DFT results

Rb2Mg2SbBi (P4mm), neutral Bi vacancy, 24-atom cell, from the pure elements
functional: GGA-PBE
remark: doubtful
formation enthalpy: 2.60 eV

BaS (No. 194), (11-20) face, 4.4 Å film
functional: GGA-PBE
remark: doubtful: it includes the strain energy of another functional's geometry
surface energy per unit area: 0.46 J/m^2

rutile-type MoO2, (001) face, 6.7 Å film
functional: r²SCAN
work function φ: 4.13 eV
experiment: MoO2 (monoclinic distorted rutile, P21/c): work function 5.15 eV (VLEED)

InLaSr2 (No. 225)
functional: LDA
remark: doubtful: it includes the strain energy of another functional's geometry
mixing enthalpy with respect to Fm-3m Sr3In and Fm-3m La3In: 195.4 meV/atom

Ti2HfN3 (No. 164)
functional: GGA-PBE
DOS within ~0.4 eV of E_F: 0.379 states/eV per atom

Pt2Si3 (No. 194)
functional: r²SCAN
cell volume per atom: 15.9 Å3/atom

AlGa2NP2 (No. 8)
functional: GGA-PBE
theoretical band gap E_g: 0.37 eV

GaP
functional: MACE-MPA-0 (machine-learned potential)
cell volume per atom: 20.9 Å3/atom
experiment: volume 20.24 Å³/atom (diffraction)

MoNbS3 (No. 11)
functional: r²SCAN
crystallographic density D_x: 5.455 g/cm³
mean nearest-neighbour (NN) spacing: 2.421 Å
lattice constant a: 6.226 Å
cell length b: 3.279 Å
c-axis lattice parameter: 8.757 Å
β (conventional cell): 103.9 deg

HfNbCN (R3m)
functional: MACE-MPA-0 (machine-learned potential)
enthalpy of formation: -1.15 eV per atom

1T-HfS2 (P-3m1), sheet, 2 layers
functional: MS2
electron affinity (EA): 5.23 eV

ordered Hf0.5Ti1.5N (No. 38), (010) face, 3.5 Å film
functional: GGA-PBEsol
mean nearest-neighbour (NN) spacing: 2.038 Å
film thickness (nucleus to nucleus): 2.560 Å
shortest interatomic distance: 1.997 Å

Ti2ZrN3 (No. 139), (110) face, 6.6 Å film
functional: LDA
remark: doubtful: it includes the strain energy of another functional's geometry
surface energy per unit area: 1.70 J/m^2

Mg5Se2Te3 (C2/m)
functional: PBE0
theoretical largest energy gap near the Fermi level: 2.377 eV
theoretical E_gap (HOMO-LUMO): 2.377 eV

cubic TiSrO3 (No. 221), neutral native O interstitial, 40-atom cell
functional: r²SCAN
theoretical largest energy gap near the Fermi level: 1.794 eV
theoretical E_gap (HOMO-LUMO): 1.794 eV
experiment: undoped TiSrO3 (perovskite, Pm-3m): band gap 3.25 eV (indirect)

NiCoMn2 (No. 123), (110) face, 8.1 Å film
functional: GGA-PBEsol
surface energy per unit area: 2.40 J/m^2

Bi3SbSe3Te3, sheet
functional: r²SCAN
effective mass of electrons: 0.12 m₀

MoMgPbSrO6 (No. 82)
functional: GGA-PBE
enthalpy of formation: -2.20 eV per atom

stishovite (SiO2) (P42/mnm), (110) surface, 14.8 Å film
functional: HSE06@PBE
electron affinity (EA): 3.26 eV
experiment: SiO2 (amorphous): electron affinity 0.9 eV (300 K, approximate)

Al2InP2As (No. 156)
functional: PET-MAD-S 1.6 (machine-learned potential)
remark: without LO-TO splitting
top zone-centre optical mode: 434 cm^-1

Al4CuCoMn2 (No. 47)
functional: GGA-PBE
DOS within ~0.4 eV of E_F: 0.505 states/eV per atom
spin polarization near the Fermi level: -22.56 %
largest local magnetic moment (spin contribution): 2.102 μB

ordered AlTe0.5Se0.5, sheet
functional: LDA
remark: doubtful: it includes the strain energy of another functional's geometry
enthalpy of formation: -0.45 eV per atom

AlGaInAs3 (No. 156), Si-on-Ga substitution, 1 in 4
functional: LDA
remark: doubtful
net spin magnetisation per cell: 0.210 μB
largest local magnetic moment (spin contribution): 0.023 μB

pyrite-type PdAs2, Sn-on-As substitution, 1 in 16
functional: PET-OMAD-S (machine-learned potential)
substitution energy E_sub: 0.34 eV

Al6TeSe3S2, sheet
functional: GGA-PBEsol
remark: doubtful
E_vac − E_VBM: 5.92 eV

ordered InSe0.75S0.25 (No. 156), neutral Se monovacancy (site 2 of 3), 32-atom cell, from the pure elements
functional: LDA
remark: doubtful: it includes the strain energy of another functional's geometry
formation enthalpy: 2.41 eV

ordered W0.5Mo0.5Te2, sheet
functional: GGA-PBE
theoretical largest energy gap near the Fermi level: 1.032 eV
theoretical E_gap (HOMO-LUMO): 1.032 eV

ordered Mg0.25Cd0.5Zn0.25S (No. 6)
functional: r²SCAN
enthalpy of formation: -1.06 eV per atom

ordered Cd0.5Zn0.5S0.5Se0.5 (No. 156)
functional: GGA-PBEsol
lattice constant a: 4.009 Å
c-axis lattice parameter: 6.716 Å
crystallographic density D_x: 5.130 g/cm³
mean nearest-neighbour (NN) spacing: 2.438 Å
shortest interatomic distance: 2.406 Å

NbTi2ZrN4 (No. 160)
functional: r²SCAN
remark: doubtful: it includes the strain energy of another functional's geometry
enthalpy of formation: -1.71 eV per atom

In8O11N (P1), close pair
functional: r2SCANh+D4
remark: doubtful: the cells may differ in a second way, such as a distortion that only some of them made, so their differences needn't come from the stated change
theoretical largest energy gap near the Fermi level: 1.723 eV
theoretical E_gap (HOMO-LUMO): 1.723 eV

ordered Si0.5Ge0.5 (No. 40)
functional: PBE0@PBE
theoretical band gap E_g: 1.63 eV
experiment: Si0.5Ge0.5 (alloy, amorphous): optical gap 1.45 eV (film, hydrogenated a-Si,Ge:H, about 50 at.% Ge, glow discharge, Tauc plot)